Computed values

[HISS+SOC] Pb₂SrF₆ in Immm, no. 71: computed smallest direct gap = 6.473 eV
[SOGGA11] YTeBr in Pmmn, no. 59, (001)-plane biaxial strain: +2%, cell clamped out of plane: computed smallest direct gap = 1.984 eV
[HSE06] 2H delafossite AlAgO₂, under uniaxial strain of +2% in the [0001] direction: computed smallest direct gap = 3.710 eV
[B3PW91] Ta₂O₅ in Cmmm, no. 65, P = 6 GPa: computed smallest direct gap = 4.518 eV [experiment: Ta2O5 (Amm2) at ambient pressure: band gap = 4.0 eV (powder, diffuse reflectance)]